Calculated properties

Within DD-r²SCANH, orthorhombic cuprous chromite [Cmcm, no. 63] is found to have a largest local magnetic moment (spin contribution) of 2.559 μ_B. In the lab, CuCrO2 (R-3m) shows an ordered moment of 2.8 μB (for Cr, give or take 0.2, the largest moment of an elliptical helix, at 5 K, by neutron diffraction, on a single crystal).
tetragonal FeAgI4 [I-4, no. 82] was studied in GGA-PBEsol (remark: not the ground state), where its largest local magnetic moment (spin contribution) equals 3.529 μ_B.
RuCoPbO6 [P312] (at 8 GPa) was studied in HSE, where its largest local magnetic moment (spin contribution) equals 1.760 μ_B.
tetragonal MoCs2F5 [P4/mmm, no. 123] (under biaxial strain of +0.75% in the (001) plane) was studied in HSE (remark: not the ground state), where its largest local magnetic moment (spin contribution) equals 1.966 μ_B, its strain energy per atom equals 0.285 meV per atom and its mean in-plane stress (negative in compression) equals 0.242 GPa.
Within HSE, hexagonal Gd2O3 [P-3m1] (+3.38% shear strain between [1-100] and [0001]) is found to have a largest local magnetic moment (spin contribution) of 6.921 μ_B, a strain energy per atom of 4.028 meV per atom and a shear component of the stress tensor of 2.692 GPa.
monoclinic VMgO2 [C2/m, no. 12] (+2% [100] uniaxial strain, lateral dimensions fixed) was studied in MGGAC, where its largest local magnetic moment (spin contribution) equals 2.555 μ_B.
rhombohedral nickel oxide [R-3m, no. 166] was studied in r²SCAN, where its largest local magnetic moment (spin contribution) equals 1.592 μ_B. In experiments on it, the ordered moment is 2 μB (rhombohedral, for Ni, neutron diffraction).
Within HSE, cubic RuScCa2O6 [Fm-3m, no. 225] (remark: not the ground state) is found to have a largest local magnetic moment (spin contribution) of 1.822 μ_B.